Simulation summary

Crystal & Space group & System & Method & Result & experimental value \\
\hline
Li3Sr3Zn2P2 & R3m, #160 & - & r²SCAN & formation energy -0.7 eV/atom & - \\
Ir2Ga3 & P-3m1, #164 & - & r²SCAN & formation energy -0.4 eV/atom & - \\
Ca5Pt2As & Cmcm, #63 & - & r²SCAN & net magnetic moment 0.0 μB/atom & - \\
Pb2PdBr6 & P2_1/c, #14 & - & r2SCAN+rVV10 & volume 29 Å³/atom & - \\
Be(OH)2 & P212121 & - & r2SCAN+rVV10 & volume 7 Å³/atom & volume 7.36 Å³/atom (5 K, diffraction) \\
BaNb2O3N & Pmm2, #25 & - & r²SCAN & volume 15 Å³/atom & - \\
baddeleyite-type NbON & P2_1/c, #14 & - & r2SCAN+rVV10 & volume 11 Å³/atom & volume 10.65 Å³/atom (diffraction) \\
SrAl2Se4 & Cccm, #66 & - & a fit to the RPA's screening (on r2SCAN's bands) & inverse range of the screening 1.18 Å⁻¹ & - \\
HoAuSi & P63mc & (10-12) surface & r²SCAN & surface energy 1.2 J/m2 & - \\
Zn4SiTe6 & P2_1, #4 & - & r2SCAN+rVV10 & net magnetic moment 0.0 μB/atom & - \\
cubic BAs & F-43m & - & r²SCAN & calculated band gap 1.4 eV & band gap 1.82 eV (cubic (zinc blende), single crystal, 300 K, UV-visible absorption) \\
Zn2TeSe & P-4m2, #115 & - & vdW-DF-cx & density 5.52 g/cm³; energy above competing phases 22 meV/atom & - \\
CsSrCl3 & Pnma, #62 & - & r2SCAN+rVV10 & formation energy -2.7 eV/atom & - \\
B2 YAl & - & - & r2SCAN+rVV10 & formation energy -0.4 eV/atom & - \\
Ti/2-layer BeTe/Si(110) heterostructure & - & - & our DFT code (PBE) & electron barrier 0.992 eV; work of separation 0.590 J/m²; pinning slope S 0.17 & - \\
Ge-doped Al38Ga8In2N48 under +0.6% strain & - & - & VASP (PBEsol, Makov-Payne) & (+/−) depth -0.187 eV; correlation energy U 0.471 eV; optical ionisation energy 1.31 eV & - \\